Calculated properties

Measurements on unstrained BaO (Fm-3m) find a highest zone-centre phonon of 146 cm⁻¹ (infrared TO mode). With DFT (r2SCAN), we obtain for NiAs-type BaO (+2.4% uniaxial deformation along [11̄00]) (remark: without LO-TO splitting) a highest Γ-point phonon frequency of 429 cm⁻¹.